Simulation summary

With r2SCAN, we obtain for N substituting for O (next to 1 Zr) in SrLa2ZrO6 in R3 (4.17% N) a calculated largest energy gap near the Fermi level of 2.837 eV and a calculated E_LUMO − E_HOMO of 1.201 eV.
With HSE06, we obtain for Ga substituting for N in CN in Pnnm (1 in 24) a calculated largest energy gap near the Fermi level of 4.255 eV and a calculated E_LUMO − E_HOMO of 4.255 eV.
Calculations on orthorhombic C1 Ge2 Si7 in #44 with HSE06 yield a calculated largest energy gap near the Fermi level of 0.389 eV and a calculated E_LUMO − E_HOMO of 0.389 eV.
With HSE06, we obtain for a bismuth dopant on a cadmium site (site 1 of 2) in orthorhombic Cd3 Mg1 Te4 in #38 (16.7% Bi-doped) a calculated largest energy gap near the Fermi level of 0.296 eV, a calculated E_LUMO − E_HOMO of 0.000 eV, a total spin moment per cell of 0.997 μB and a largest single-site spin moment (m_max) of 0.304 μB.
With HSE06, we obtain for a magnesium dopant on an indium site (site 3 of 4) in rhombohedral Al1 Ga2 In4 P7 in #160 (1 of 12 replaced) a calculated largest energy gap near the Fermi level of 1.484 eV and a calculated E_LUMO − E_HOMO of 0.000 eV.
With DD-RSH-CAM, we obtain for a rhodium dopant on an yttrium site in tetragonal O4 V1 Y1 in #141 (1 of 6 replaced) a calculated largest energy gap near the Fermi level of 4.735 eV, a calculated E_LUMO − E_HOMO of 4.735 eV, a total spin moment per cell of 4 μB and a largest single-site spin moment (m_max) of 3.011 μB. Experimentally, undoped O4 V1 Y1 (I41/amd) has an optical gap of 3.7 eV (powder, 295 K, inflection point of the photoluminescence excitation edge).
Calculations on a lead dopant on a tin site in a sheet of Hf1 Pt1 Se6 Sn1 (1 of 4 replaced) with HISS yield a calculated largest energy gap near the Fermi level of 1.330 eV and a calculated E_LUMO − E_HOMO of 1.330 eV.
With r2SCAN+rVV10, we obtain for a titanium dopant on an yttrium site in monoclinic Ba3 Sb3 Y1 in #15 (1 of 4 replaced) a calculated largest energy gap near the Fermi level of 0.423 eV and a calculated E_LUMO − E_HOMO of 0.423 eV.